| Compound | Space group | Case | Functional | Remark | Volume [A^3/atom] | measured |
|---|---|---|---|---|---|---|
| CoNi2Pd | No. 10 | - | DFT-PBEsol | - | 11.6 | - |
| InGaP2 | No. 31 | - | PET-OMat-S (machine-learned potential) | - | 23.5 | - |
| MoSiC2 | P-4m2 | - | DFT-PBEsol | - | 11.6 | - |
| tetragonal zircon BiVO4 | I41/amd | at 9 GPa | DFT-PBEsol | - | 13.4 | BiVO4 (I41/amd) at ambient pressure: volume 14.63 Å³/atom (diffraction) |
| B1 HfC | - | - | DFT-PBE | - | 12.5 | - |
| Mg4H7F | No. 38 | ε_[010] = -0.5%, uniaxial | DFT-PBEsol | - | 10.1 | - |
| In6WO12 | No. 148 | ε_[1-100] = -1%, uniaxial | DFT-r2SCAN | - | 12.4 | unstrained In6WO12 (R-3): volume 12.19 Å³/atom (diffraction) |
| W4Te7S | No. 8 | - | rev-vdW-DF2 | - | 24.6 | - |
| ZrNb2MoN4 | No. 10 | - | PET-OMat-S (machine-learned potential) | - | 11.2 | - |
| In6P3As2Sb | P-4m2 | - | GFN1-xTB (tight binding) | - | 28.2 | - |
| Mg3Zn5O8 | No. 156 | - | rigid-ion Morse (force field) | - | 11.8 | - |
| Co2ZrSi2 | No. 139 | - | DFT (LDA) | - | 12.8 | - |
| TaWSe4 | No. 164 | ε_[1-100] = -0.8%, uniaxial | PBE+D3(BJ) | - | 20.5 | - |
| ZnIn2Te4 | No. 82 | pressure: 6 GPa | DFT-r2SCAN | - | 29.7 | - |
| BiRu2AlO6 | No. 146 | - | DFT-r2SCAN | - | 11.3 | - |
| Ge5HfN8 | No. 216 | - | DFT-PBE | - | 10.9 | - |
| CaGe2O5 | P-1 | - | rigid-ion Morse (force field) | doubtful | 11.8 | volume 11.35 Å³/atom (diffraction) |
| ilmenite-type MgGeO3 | R-3 | - | PET-OMAD-S (machine-learned potential) | - | 9.8 | volume 9.67 Å³/atom (diffraction) |
| HfZr2SiO8 | No. 38 | - | MACE-MPA-0 (machine-learned potential) | - | 11.2 | - |
| rock-salt PbTe | Fm-3m | - | optB88-vdW | - | 35.2 | volume 33.60 Å³/atom (diffraction) |
| ZnHgSeTe | No. 160 | - | PET-OMAD-S (machine-learned potential) | - | 28.3 | - |
| YGaAl4N6 | No. 8 | +3% equibiaxial strain in (100) | DFT-PBEsol | - | 12.1 | - |
| cubic double perovskite ScPb2SbO6 | - | - | DFT-PBE | - | 13.7 | - |
| CsCl-type VFe | - | -0.5% equibiaxial strain in (001) | PET-OMat-S (machine-learned potential) | - | 11.9 | unstrained VFe (Pm-3m): volume 12.32 Å³/atom (diffraction) |
| Ga3AlP2As2 | No. 25 | - | GFN1-xTB (tight binding) | - | 22.7 | - |
| Pt3Ni3Sn2 | No. 115 | - | DFT-PBEsol | - | 14.4 | - |
| La6MgInC2 | P4/mmm | - | AM05 | - | 28.4 | - |
| HfTi2W3N6 | No. 156 | - | DFT-r2SCAN | - | 10.2 | - |
| Cs5LiSe3 | No. 189 | pressure: 2 GPa | DFT-PBE | - | 39.5 | - |
| Hg5S3SeTe | Imm2 | at 8 GPa | DFT-PBE | - | 26.0 | - |
| Mn2Ge2Se2TeS | No. 6 | - | rVV10 | not the ground state | 23.1 | - |
| FeGa3 | P42/mnm | -1% biaxial strain in the (001) plane | PET-OMAD-S+D3(BJ) (machine-learned potential) | - | 14.8 | unstrained FeGa3 (P42/mnm): volume 16.12 Å³/atom (diffraction) |